Simulation summary

Formula  Symmetry  Case  Method  Remark  Result  expt.
NaEuTl2  P4/mmm, No. 123  -  SevenNet-l3i5 (machine-learned potential)  -  volume 29.9 Å³ per atom  -
Sr2ZrRuO6  P4/mmm  -  WC  not the ground state  density of states within about 0.2 eV of the Fermi level 0.340 states/eV per atom; spin polarisation near the Fermi level -14.64 %; largest spin moment on one atom 1.153 μB  -
Sb2Se2Te  R-3m, No. 166  (0001)-plane biaxial strain: -2%  r²SCAN+rVV10  without LO-TO splitting  highest zone-center phonon frequency 207 cm⁻¹  -
Co3Ni2Cu3Al8  Pmm2  at 5 GPa  DFT (LDA)  doubtful: the smearing may have much effect on the result  largest spin moment on one atom 0.001 μB  -
HfZrO4  Pc, No. 7  at 3 GPa  DFT-PBE  -  lattice constant a 5.142 Å; lattice constant b 5.218 Å; lattice constant c 5.320 Å; density 7.872 g/cm³; mean distance to the nearest neighbour 2.085 Å; shortest distance from Hf to its first shell of neighbours 2.053 Å  -
Cs4BiTaCl12  R-3m, No. 166  -  PW91  -  computed smallest direct gap 1.152 eV  -
Sn2GeSiO8  Cmm2, No. 35  -  DFT-PBE  -  formation energy -1.69 eV per atom  -
Au2Ni3Sn2  C2/m, No. 12  -  DFT-PBE  -  shortest distance from Ni to its first shell of neighbours 2.581 Å; longest distance from Ni to its first shell of neighbours 2.696 Å  -
hexagonal WSi2  P6222  -  DFT-PBEsol  -  shear modulus (Hill average) 158.2 GPa; Young's modulus (Hill average) 386.6 GPa; elastic constant C11 450.8 GPa; elastic constant C12 83.02 GPa; elastic constant C13 145.2 GPa; elastic constant C33 442.6 GPa  WSi2 (I4/mmm): shear modulus = 204 GPa; WSi2 (tetragonal, I4/mmm): Young's modulus = 438 GPa
ZnSiN2  P3m1, No. 156  +1% [0001] uniaxial strain, lateral dimensions fixed  PET-OMAD-S (machine-learned potential)  without LO-TO splitting  highest zone-center phonon frequency 987 cm⁻¹  -
AlN  -  at 9 GPa  DFT-PBEsol  -  mean electron effective mass 0.31 electron masses  -
KAuCl2  Amm2  -  SevenNet-l3i5 (machine-learned potential)  without LO-TO splitting  highest zone-center phonon frequency 195 cm⁻¹  -
AgAsCl4  P-1, No. 2  -  PBE+D3(BJ)  -  volume 24.1 Å³ per atom  -
In  P6_3/mmc, No. 194  -  DFT-PBE  without LO-TO splitting  highest zone-center phonon frequency 116 cm⁻¹  -
WMoN2Br2  P-6m2  -  MACE-MPA-0 (machine-learned potential)  -  volume 18.0 Å³ per atom  -
Hf3VS8  P2/m, No. 10  +2% [010] uniaxial strain, lateral dimensions fixed  PBE+D3(BJ)  -  density of states within about 0.4 eV of the Fermi level 0.300 states/eV per atom; spin polarisation near the Fermi level 79.42 %; largest spin moment on one atom 1.092 μB; energy relative to the unstrained cell 3.379 meV/atom; uniaxial stress, positive in tension 2.550 GPa  -